SnCd2Te3 [Pmn21] was studied in r²SCAN, where its V/N equals 39 Å3/atom.
ordered ZnSe0.125Te0.875 [P3m1] (-2% biaxial strain in the (10-10) plane) was studied in r²SCAN, where its V/N equals 27 Å3/atom.
Within r²SCAN, Ga4BAs5 [R3m] (-1% uniaxial strain along [11-20]) is found to have a V/N of 21 Å3/atom.
KBaSb [F-43m] was studied in r2SCAN+D4, where its V/N equals 46 Å3/atom.
Mg2Nb2Ti [I4/mmm] was studied in GGA-PBEsol, where its V/N equals 18 Å3/atom.
Within PET-OMat-S+D3(BJ) (machine-learned potential), ordered BeZnS1.75Se0.25 [P3m1] is found to have a V/N of 17 Å3/atom.
stannite-type Cu2CdSiTe4 (-1% uniaxial strain along [100]) was studied in GGA-PBEsol, where its V/N equals 27 Å3/atom.
ZrPdIn5 [P4/mmm] was studied in r2SCAN+SOC, where its V/N equals 22 Å3/atom.
InP [P42/mnm] was studied in HSE, where its V/N equals 27 Å3/atom. Experiment gives InP (F-43m) a volume of 25.41 Å³/atom (diffraction).
Rb2MgGeTe4 [I-42m] (+1.6% biaxial strain in the (100) plane) was studied in MACE-MPA-0 (machine-learned potential), where its V/N equals 39 Å3/atom.
Within r2SCAN+SOC, V3PdCu [I4mm] is found to have a V/N of 13 Å3/atom.
beta-W was studied in MACE-MPA-0 (machine-learned potential), where its V/N equals 16 Å3/atom. Experiment gives it a volume of 16.42 Å³/atom (diffraction).
CaP2 [P21/m] was studied in PET-OMAD-S (machine-learned potential), where its V/N equals 19 Å3/atom.
Within HISS, Ru2Pt [I4/mmm] is found to have a V/N of 14 Å3/atom.
BaCrNiAs2 [I-4m2] (+2.4% biaxial strain in the (100) plane) was studied in PET-OMat-S (machine-learned potential), where its V/N equals 22 Å3/atom.
Within MN15, KCs2P [Fm-3m] is found to have a V/N of 39 Å3/atom.
Within GGA-PBEsol, NiS [Fm-3m] is found to have a V/N of 13 Å3/atom. In experiments on NiS (R3m), the volume is 14.02 Å³/atom (diffraction).
Within GGA-PBEsol, Cs2AgTlF6 [Fm-3m] is found to have a V/N of 19 Å3/atom.
ScRhAu2 [P4/mmm] (+1.5% uniaxial strain along [110]) was studied in PET-MAD-S 1.6 (machine-learned potential), where its V/N equals 17 Å3/atom.
Within optB86b-vdW, ZrTi2S2Se4 [P3m1] is found to have a V/N of 22 Å3/atom.
scheelite ZrGeO4 (at 5 GPa) was studied in GGA-PBEsol, where its V/N equals 10 Å3/atom. Experimentally, ZrGeO4 (I41/a) at ambient pressure has a volume of 10.41 Å³/atom (diffraction).
Within GFN1-xTB (tight binding), CuPt-ordered Ga2PAs [R3m] is found to have a V/N of 23 Å3/atom.
ordered Ba0.25Sr0.75Si0.25Ge0.75 [Pmm2] was studied in r2SCAN+SOC, where its V/N equals 30 Å3/atom.
Within DFT-LDA, CaC2 [P42/mnm] is found to have a V/N of 16 Å3/atom. As measured, CaC2 (P-1) has a volume of 16.32 Å³/atom (diffraction).
Within r2SCAN-L, AuPt2 [P-3m1] is found to have a V/N of 16 Å3/atom.
Within WC, ZrMo2N3 [P-6m2] is found to have a V/N of 11 Å3/atom.
PdSe2F [C2221] (+1% uniaxial strain along [100]) was studied in HSE, where its V/N equals 19 Å3/atom.
Within GGA-PBEsol, TiCuAl2 [P4/mmm] is found to have a V/N of 14 Å3/atom.
Within rev-vdW-DF2, HfTeH2 [R3m] is found to have a V/N of 14 Å3/atom.
Within WC, K2HgSnSe4 [I-42m] (at 2 GPa) is found to have a V/N of 26 Å3/atom. Measurements on K2HgSnSe4 (I-42m) at ambient pressure find a volume of 28.27 Å³/atom (diffraction).
HgMg3STe3 [P3m1] was studied in r2SCAN+rVV10, where its V/N equals 31 Å3/atom.
Within SCAN+rVV10, HfZrPtSe6 [P3m1] is found to have a V/N of 24 Å3/atom.